crystal  symmetry  system  measured  method  remark  result
Zr4CN3  R-3m  (11-20) surface, 6.5 Å film  -  PBE  -  specific surface energy 2.8 J/m²
Al2Ga3InN6  P3m1  -  -  optB88-vdW  -  calculated largest energy gap near the Fermi level 0.993 eV; calculated energy separation between the highest filled and lowest empty states 0.993 eV
NiCoHfSi2  I-4m2  -  -  PBE  -  volume per atom 14 Å3/atom
sphalerite-type cadmium(II) telluride(110) surface  -  film 4.7 angstroms in thickness  ionisation energy 5.8 eV ((110) face)  PBEsol+D3(BJ)  -  E_vac − E_VBM 5.5 eV
CuCoTi2(010) surface  P2_1/m  film 7.5 angstroms in thickness  -  PBEsol  -  calculated band gap 0.0 eV
magnesium metasilicate(100) surface  C2/m  film 5.2 angstroms in thickness  -  PBE  -  conduction band minimum below the vacuum level 3.6 eV
AlN  F-43m  (110) surface, 6.2 Å film  AlN (F-43m): smallest direct gap 5.93 eV (film, spectroscopic ellipsometry)  PBE  -  calculated minimum direct band gap 2.695 eV
Sb3In2GaSe6Te3  -  2D form  -  HSE06  doubtful: it includes the strain energy of another functional's geometry  mixing enthalpy ΔH_mix with respect to SbGaSe2Te and SbInSe2Te in the same 2D structure -2.106 meV per atom
AlTh2(101) surface  I4/mcm  film 6.7 angstroms in thickness  -  r2SCAN  -  nearest-neighbor distance averaged over all atoms 3.048 angstrom; film thickness (nucleus to nucleus) 5.099 angstrom; minimum nearest-neighbour distance 2.849 angstrom
2H-zinc(II) selenide  -  -  volume 22.39 Å³/atom (diffraction)  PBE+D3(BJ)  -  volume per atom 23 Å3/atom
Zn3HgS4  P-4m2  mercury-site antimony (Sb_Hg), biaxially strained by +1.2% in the ordered crystal's own (001) plane, 1 out of 4  -  r2SCAN  -  total spin moment per cell 0.926 μ_B; highest spin moment of any atom 0.232 μ_B
lanthanum yttriate  C2/m  -  -  PBE  doubtful: it includes the strain energy of another functional's geometry  formation energy per atom -3.4 eV per atom